Calculated properties

At the DFT-PBE level, SrCr2As2 (space group I4/mmm) shows an a of 3.926 Å, a lattice constant c of 13.10 Å, a calculated density of 5.615 g/cm3 and an average nearest-neighbour interatomic distance of 2.647 Å. Measurements on SrCr2As2 (I4/mmm) find a = 3.918, c = 13.05 Å.
According to DFT-PBEsol, Bi1 Se4 V1 (space group #65) has an a of 8.735 Å, a lattice parameter b of 8.847 Å, a lattice constant c of 4.002 Å, a calculated density of 6.182 g/cm3 and an average nearest-neighbour interatomic distance of 2.512 Å.
At the rev-vdW-DF2 level, Ge1 S1 Se1 Sn1 (space group #26) (-2% equibiaxial strain in (001)) shows an a of 3.836 Å, a lattice parameter b of 4.405 Å, a lattice constant c of 11.10 Å, a calculated density of 5.356 g/cm3, an average nearest-neighbour interatomic distance of 2.569 Å and a shortest Ge–neighbor distance in the first coordination shell of 2.488 Å.
At the PBE+U level, Cr1 Nb2 O9 Sr3 (space group #164) shows an a of 5.704 Å and a lattice constant c of 6.992 Å.